Calculations on CoSn2 [I4/mcm] with LDA yield a density of states within about 0.4 eV of the Fermi energy of 0.565 states/eV per atom. Calculations on triclinic gallium lead aluminum nitride Ga13Pb2Al10N25 [#1] (well-separated dopants) with PBEsol+D3 (remark: doubtful: it includes the strain energy of another functional's geometry) yield a pair interaction energy (negative = attractive) of -0.224 eV. Calculations on a substitutional S impurity at the As site (site 1 of 2) in trigonal In4P3As [#156] (site fraction 1/6) with MACE-MPA-0 (machine-learned potential) yield a substitution energy of -0.38 eV. Calculations on a substitutional Cr impurity at the Ge site in trigonal Ge2As2Te5 [#164] (site fraction 1/8) with r²SCAN yield a net μ_spin per cell of 4 μ_B and a maximum site-projected spin moment of 3.709 μ_B. With vdW-DF3-opt2, we obtain for Y5Cu4Al [P4/mmm] (remark: doubtful: it includes the strain energy of another functional's geometry) a ΔH_f of -0.31 eV/atom. Calculations on a (100)-oriented surface of tetragonal FeRh2Co intermetallic [#119] (film thickness 3.6 Å) with HSE06 yield a theoretical band gap E_g of 0.00 eV. With r²SCAN, we obtain for WSnS3Te [Imm2] a volume of 26.9 Å^3/atom. With HSE06, we obtain for a substitutional W impurity at the Nb site in trigonal tantalum niobium nitride TaNbN [#164] (site fraction 1/8) a density of states within about 0.4 eV of the Fermi energy of 0.345 states/eV per atom. Calculations on a substitutional Al impurity at the Ga site (5-fold site) in tetragonal LaZnGa3 intermetallic [#107] (site fraction 1/15) with PBEsol yield a substitution energy of 0.26 eV. With r²SCAN, we obtain for a neutral vacant Ti site (site 1 of 2) in monoclinic hafnium zirconium titanium nitride HfZrTiN3 [#10] (periodic cell with 24 atoms) an average nearest-neighbor outward relaxation at the defect site of 0.107 Å and a maximum host-atom displacement of 0.108 Å. Calculations on a (100)-oriented surface of tetragonal HfCuSiAs [#129] (film thickness 7.2 Å) with r²SCAN yield a surface formation energy of 1.76 J/m2. With rVV10, we obtain for a substitutional Cl impurity at the S site in trigonal Hf3SSe3Te2 [#156] (site fraction 1/4) a substitution energy of 0.16 eV. With HSE06, we obtain for a (100)-oriented surface of tetragonal HfZrAg intermetallic [#107] (film thickness 6.4 Å) a theoretical band gap E_g of 0.00 eV. With HSE06, we obtain for rhombohedral ErOF (erbium oxyfluoride) [#166] a theoretical band gap E_g of 6.14 eV. With MACE-MPA-0 (machine-learned potential), we obtain for rosiaite (lead metaantimonate) a volume of 15.3 Å^3/atom. As measured, PbSb2O6 (P-31m) has a volume of 14.54 Å³/atom (diffraction). With mBEEF, we obtain for a (110)-oriented surface of tetragonal Ca2AuGa intermetallic [#123] (film thickness 5.0 Å) an electron work function of 2.99 eV.